First-principles data

MACE-MPA-0 (machine-learned potential) predicts that Ru(Zn) in chalcopyrite ZnGeP2 (I-42d) (1 in 8) has a substitution energy of 0.49 eV.
PET-OMAD-S (machine-learned potential) gives SrCaZn2Sn2 (P3m1) a lowest optical phonon at the zone centre (negative if imaginary) of 81.78 cm⁻¹.
AM05 predicts that Mn(V) (site 2 of 7) in V15Co (Cmmm) (6.67% Mn) has a density of states within about 0.4 eV of the Fermi level of 1.330 states/eV per atom.
DFT-PBEsol gives Zn(In) in Ni2AuIn2 (P4/mbm) (1 in 12) a substitution energy of 0.30 eV.
DFT-r2SCAN gives a neutral Sn vacancy in Ca5Au2Sn (Fmmm) (32-atom cell, from the pure elements) a defect formation energy of 2.44 eV.
SOGGA11 predicts that Ba2Zr3O8 (C2/m) has a theoretical widest gap near the Fermi level of 4.193 eV and a theoretical gap between filled and empty levels of 4.193 eV.
DFT-PBEsol predicts that SrMnNiGe2 (I-4m2) has a bulk modulus of 74 GPa.
DFT-PBEsol gives Y(i)^0 in RbYIn2I6 (R3) (30-atom cell) a net spin moment of the cell of 0.991 μB and a largest spin moment on one atom of 0.256 μB.
DFT-PBEsol predicts that La3Ni4InGa (Cm) has an energy of formation of -0.44 eV/atom.
HISS gives a (11-20)-oriented ThCd2 surface (P6/mmm) (10.0 Å film) a theoretical band gap of 0.00 eV.
r2SCAN+SOC gives a (10-10)-oriented ZrNiAl-type LaPdSn surface (6.6 Å film) (remark: doubtful) a density of states within about 0.2 eV of the Fermi level of 0.687 states/eV per atom.
SOGGA predicts that Li(i)^0 in Cd2HfSnO6 (R3) (30-atom cell, from the pure elements) (remark: doubtful: it includes the strain energy of another functional's geometry) has a defect formation energy of 0.32 eV.
DFT-HSE06 predicts that Si substituting for O in delafossite YCuO2 (R-3m) (3.12% Si) has a theoretical widest gap near the Fermi level of 1.840 eV, a theoretical gap between filled and empty levels of 1.840 eV, a net spin moment of the cell of 2 μB and a largest spin moment on one atom of 0.363 μB. Experiment gives undoped YCuO2 (phase not stated) an optical gap of 3.5 eV.
DFT-PBEsol gives V(O)^0 (site 2 of 6) in SrAl6HfO12 (C2) (40-atom cell, from the pure elements) a defect formation energy of 5.95 eV.
DFT (LDA) predicts that a (10-10)-oriented KRhSe2 surface (P-3m1) (16.5 Å film) has an ionization energy of 3.40 eV.
r2SCAN+D3(BJ) predicts that a free-standing 2D crystal of CaOBr (C2/m) (3 layers) has an ionization energy of 7.78 eV.
DFT-PBEsol gives perovskite SrIrO3 (Pnma) a density of states within about 0.4 eV of the Fermi level of 0.622 states/eV per atom.
DFT-r2SCAN gives Co4Pt5Cu (P4/mmm) a volume of 13.4 Å³/atom.
r2SCAN+D3(BJ) gives O(N) (5-fold site) in Nb4N5 (I4/m) (1 in 20) a density of states within about 0.4 eV of the Fermi level of 0.235 states/eV per atom.
DFT-r2SCAN gives Ta2MnOs (P4/mmm) a net moment of 0.00 μB/atom.
r2SCANh predicts that Ba3SiO (I4/mcm) has a theoretical band gap of 0.54 eV. Experimentally, Ba3SiO (orthorhombic inverse perovskite, Pnma) has a band gap of 0.62 eV (ceramic, 300 K, diffuse reflectance).
PET-MAD-S 1.6 (machine-learned potential) predicts that Se(Sn)^0 in RaAg2SnSe4 (I222) (32-atom cell, from the pure elements) has a defect formation energy of 2.73 eV.
DFT-PBEsol predicts that the (311) surface of Ag (Fm-3m) (8.6 Å film) has a work function of 4.34 eV. As measured, Ag (Fm-3m) has a work function of 4.3 eV (bulk).
DFT-HSE06 gives GaBiO4 (Cmmm) a theoretical smallest direct gap of 0.771 eV.